Computed values

1. LuV4Ag3O12 in C2/m: PBE+U a 10.55 Å, cell parameter along the b axis 7.829 Å, lattice constant c 7.504 Å, lattice angle β of the conventional cell 134.4 deg
2. alpha-NaFeO2-type NaInO2: DFT (PBE) a 3.287 Å, lattice constant c 16.66 Å, ρ 5.428 g cm⁻³, average nearest-neighbor distance ⟨d_NN⟩ 2.297 Å [lab value: a = 3.235 Å (rhombohedral delafossite, hexagonal setting)]